compound	space group	case	method	remark	result	lab value
Al₂Au₄ScMg	R3̄m	point defect Au_Al⁰, relative to the pure elements, supercell of 32 atoms	SevenNet-l3i5 (machine-learned potential)	-	defect formation energy -0.04 eV	-
L12 Pd₃Cr	Pm3̄m	point defect Cr_Pd⁰, 32-atom supercell	r2SCAN	-	average outward breathing displacement of the defect's nearest neighbours -0.015 Å; maximum host-atom displacement 0.084 Å	-
K2NiBr5	P4/mmm	S substituting for Br (5-fold site), 1 in 20	HISS	doubtful: the cells may differ in a second way, such as a distortion that only some of them made, so their differences needn't come from the stated change	net μ_spin per cell 3.994 Bohr magnetons; largest single-site spin moment (m_max) 1.313 Bohr magnetons	-
SnPb₂SeTe₂	P3m1	point defect Se_Te⁰ (next to 3 Pb and 3 Sn), relative to the pure elements, supercell of 24 atoms	PBEsol	-	defect formation energy -0.22 eV	-
Pd₄ScAs₂	P4₂/mnm	(001) surface, film 10.0 angstroms in thickness	HSE06	-	theoretical electronic band gap 0.00 eV	-
Zr₃HfS₆	C2/m	point defect Te_S (site 2 of 2), sublattice concentration 1/18	r2SCAN+SOC	doubtful: the cells may differ in a second way, such as a distortion that only some of them made, so their differences needn't come from the stated change	average DOS within approximately ±0.4 eV of the Fermi level 0.339 states/eV per atom	-
InNi₂Co₂Sb	P6̄m2	point defect In_Co⁰, 36-atom supercell	PBEsol	not the ground state; doubtful	net μ_spin per cell 10.09 Bohr magnetons	-
Zn₃La₂Ba	P4/mmm	(110) surface, film 10.7 angstroms in thickness	optB88-vdW	doubtful	average DOS within approximately ±0.2 eV of the Fermi level 0.870 states/eV per atom	-
Bi₆LaCa	P4/mmm	-	r2SCAN	-	average DOS within approximately ±0.4 eV of the Fermi level 0.545 states/eV per atom	-
GaRh₂Sc₄	R3̄m	(0001) surface, film 21.8 angstroms in thickness	vdW-DF3-opt1	-	work function Φ 2.97 eV	-
Al₆Cu₂CoRu	P3m1	point defect V_Cu⁰ (next to 8 Al and 3 Co), 30-atom supercell	PBEsol	-	average DOS within approximately ±0.4 eV of the Fermi level 0.402 states/eV per atom	-
Pd₂Pt₂Fe₁₁Mn	Amm2	point defect V_Fe⁰ (site 5 of 7), 32-atom supercell	PBEsol	-	average outward breathing displacement of the defect's nearest neighbours -0.033 Å; maximum host-atom displacement 0.181 Å	-
SnHfGe₂O₈	Imm2	point defect Hᵢ⁰, 36-atom supercell	r2SCAN	-	maximum host-atom displacement 0.223 Å	-
AgPt₄	R3̄m	point defect V_Pt⁰ (next to 12 Pt), 35-atom supercell	HSE06	-	average DOS within approximately ±0.4 eV of the Fermi level 0.789 states/eV per atom	-
CrV₂B₆	P6/mmm	(101̄0) surface, film 17.8 angstroms in thickness	PBEsol	-	average DOS within approximately ±0.2 eV of the Fermi level 0.483 states/eV per atom; spin polarisation of the electronic states near the Fermi level 6.76 %; largest single-site spin moment (m_max) 1.052 Bohr magnetons	-
double perovskite MoNiBa₂O₆	Fm3̄m	-	HSE06	-	largest single-site spin moment (m_max) 1.734 Bohr magnetons	ordered moment 2.04 μB (for Ni, neutron powder diffraction)
Ga₂AgPd₂Sc	P3̄m1	point defect Pd_Ga⁰, relative to the pure elements, supercell of 36 atoms	r2SCAN	-	defect formation energy 0.21 eV	-
Sn₃Sc₅	P6₃/mcm	-	LDA	-	average DOS within approximately ±0.4 eV of the Fermi level 0.819 states/eV per atom	-
Pb₅SnS₃Se₃	Cm	-	r2SCAN	-	average electron effective mass 0.16 m_0	-
Ag5Cu4	Fmmm	-	MEAM (force field)	-	polycrystalline shear modulus in the Voigt-Reuss-Hill approximation 44.09 GPa; E_VRH 118.1 GPa; elastic stiffness coefficient c11 206.5 GPa; elastic stiffness coefficient c12 72.79 GPa; elastic stiffness coefficient c13 103.8 GPa; elastic stiffness coefficient c33 137.3 GPa	-
In₃Mg₄	P6₃/m	(0001) surface, film 5.3 angstroms in thickness	PBEsol	-	work function Φ 3.90 eV	-
Y₂TeS	R3m	(112̄0) surface, film 5.9 angstroms in thickness	MS-PBEl	-	average DOS within approximately ±0.2 eV of the Fermi level 0.584 states/eV per atom	-
CoHfGe	Pnma	(100) surface, film 16.0 angstroms in thickness	HSE06	-	theoretical electronic band gap 0.00 eV	-
Pd2InSb	P21/c	(010) surface, 9.4 Å film	LDA	-	work function Φ 4.53 eV	-
Zn₂Ni₃Ba	P6/mmm	point defect Ni_Zn⁰, 36-atom supercell	PBEsol	-	average DOS within approximately ±0.4 eV of the Fermi level 0.595 states/eV per atom	-
WMo2Al8	C2/m	(100) surface, 4.5 Å film	HSE06	-	work function Φ 3.98 eV	-
Zr₃HfSe₆Te₂	P3m1	point defect V_Se⁰ (site 2 of 6), 36-atom supercell	optB88-vdW	-	average DOS within approximately ±0.4 eV of the Fermi level 0.361 states/eV per atom	-
Ga₂Sr₃P₄	C2/c	point defect Ge_Ga, sublattice concentration 1/8	vdW-DF3-opt1	doubtful: it includes the strain energy of another functional's geometry	ΔE_sub 1.22 eV	-
Ta₃Li₂N₅	C2/m	point defect Nb_Ta (site 2 of 3), 8.33% Nb-doped	r2SCAN	-	unit-cell edge length a 9.825 Å; b lattice parameter 4.199 Å; lattice parameter c 9.640 Å; doped-site bond distance d_avg, averaged over the 6 nearest neighbours 2.187 Å; ΔV/V (per-atom volumes) 0.230 %	-
SnSi₅C₆	P4̄m2	point defect Ga_Sn, sublattice concentration 1/4	BLYP	doubtful: it includes the strain energy of another functional's geometry	ΔE_sub -1.13 eV	-
Sn₃Ge₂Si₇	Cm	point defect V_Si⁰ (site 3 of 7), relative to the pure elements, supercell of 36 atoms	PBEsol	-	defect formation energy 0.10 eV	-
Bi₂Ba₃S₈	P3̄m1	-	MS1	-	enthalpy of formation -0.96 eV per atom	-